* Al₅AsSb₄ [R3m], uniaxial ε_[1-100] = +3%, ε⊥ = 0: PET-OMat-S (machine-learned potential) lowest optical phonon at the zone centre (negative if imaginary) 38.27 cm⁻¹
* PdSi (palladium silicide) [P4/nmm]: PBEsol formation energy -0.59 eV/atom; vs experimental value: PdSi (Pnma): formation enthalpy = -57.8 kJ/mol
* SrLaAg₂Ga₂ intermetallic [P-3m1]: r2SCAN volume 25.3 Å³/atom
* TiPdAu intermetallic [I4mm], -1% isotropic strain within the (110) plane: PBEsol volume 15.4 Å³/atom
* CsRbCaF₄ (cesium rubidium calcium fluoride) [I4mm]: rSCAN (remark: doubtful) hole mass (harmonic mean over directions) 3.087 m_e
* PdCuIn₂ intermetallic [P4/mmm]: PET-OMat-S (machine-learned potential) formation energy -0.20 eV/atom
* Zr₂Pt₂GeSn [R3m]: PBEsol mean electron effective mass 0.95 m_e
* Hf₄PtPd intermetallic [P4/mmm]: r2SCAN+SOC volume 19.2 Å³/atom
* CsAlS₂ (cesium aluminum sulfide) [C2/c], under uniaxial strain of +1.6% in the [010] direction: HSE06 computed smallest direct gap 4.405 eV
* TiIrZn₂ intermetallic [F-43m]: PBEsol formation energy -0.41 eV/atom
* beta-AuSe [C2/m], +1.5% uniaxial strain along [001]: r2SCAN+D3(BJ)-ATM+SOC volume 23.9 Å³/atom; vs experimental value: unstrained AuSe (C2/m): volume = 23.02 Å³/atom (diffraction)
* LiCuZn2 [Immm]: r2SCAN+SOC density of states within about 0.4 eV of the Fermi level 0.250 states/eV per atom